DFT results

Experimentally, ZrI2 (Pmn21) has a volume of 31.73 Å³/atom (diffraction). Calculations on beta-ZrI2 with rev-vdW-DF2 yield a V/N of 32.2 A^3/atom. Measurements on Ni4B3 (Pnma) find a volume of 8.36 Å³/atom (diffraction). With rev-vdW-DF2, we obtain for o-Ni4B3 a V/N of 8.3 A^3/atom. Experiment gives HfB2 (P6/mmm) a volume of 9.90 Å³/atom (diffraction). With rev-vdW-DF2, we obtain for AlB2-type HfB2 (No. 191) a V/N of 9.9 A^3/atom. Calculations on Rh3P2 (P-4m2) with rev-vdW-DF2 (remark: has imaginary modes) yield a V/N of 14.0 A^3/atom. With rev-vdW-DF2, we obtain for Nb1 P1 (No. 109) a V/N of 15.9 A^3/atom. Calculations on Ta6Zn7 (R-3m) with rev-vdW-DF2 yield a V/N of 15.4 A^3/atom.